Calculated properties

- Ru₂Si₂Y (space group I4/mmm): r²SCAN cell volume per atom 16.6 Å³ per atom
- Mg₃NiO₄ (space group I4/mmm): r2SCAN+U cell volume per atom 9.3 Å³ per atom
- Pr2Mn4Co13 (space group R3m): r²SCAN cell volume per atom 13.7 Å³ per atom
- hexagonal close-packed Ni, double counting: fixed, kelvin: 600: r2SCAN+DMFT at 600 K with a fixed double counting, paramagnetic paramagnetic DMFT band gap 0.0 eV, max. long-lived local moment mz (DMFT, PM phase) 0.29 μB; vs experiment: Ni (Fm-3m): band gap 0 eV (a metal, no gap)
- BiGeKS₄ (space group P2₁/c): r²SCAN E_form -0.75 eV/atom
- Ga3AlN4 (space group Pm), Na on Al's site: r2SCAN, against HSE06's band edges min(ET − EV, EC − ET) for the deepest defect level 1.65 eV
- HfNiAu (space group I4mm): derived from r2SCAN, and from the RPA on the lowest face (on RPBE's orbitals, with r2SCAN's relaxation) shear modulus times atomic spacing, normalized by the random-phase approximation (RPA) surface energy 8.42
- C₂LaNi (space group Amm2): r²SCAN bulk modulus 141 GPa
- CdMg₃S₄ (space group P4̄3m): r2SCAN+rVV10 mass density 2.83 g/cm³, E_compound − E_competing phases 43 meV per atom, atomisation energy per atom 3.81 eV/atom
- PbPd₅Se₂ (space group I4/mmm): r²SCAN bulk modulus 36 GPa
- MgNa₂O₄Si (space group Pc): HSE E_form -2.54 eV/atom
- NZn₂Zr₄ (space group Fd3̄m), neutral vacant N site, N-rich limit: r²SCAN defect formation enthalpy ΔHf 4.62 eV
- olivine-type GeMg₂S₄ (1 0 0): r²SCAN surface formation energy 0.47 J/m^2
- Hg2CdS3 (space group Cc), (110) surface: r2SCAN+rVV10 surface formation energy 0.51 J/m^2
- CoSb₃Zr₅ (space group P6₃/mcm): r2SCAN+rVV10 E_form -0.76 eV/atom
- BiIn₃S₄ (space group Cc), Pd incorporated on the In sublattice: the study of a defect in HSE06 (on r2SCAN+rVV10's structures) HSE06 donor charge transition level below the conduction band minimum 0.41 eV, HSE06 defect acceptor level above the VBM 0.79 eV, min(ET − EV, EC − ET) for the deepest defect level in HSE06 0.57 eV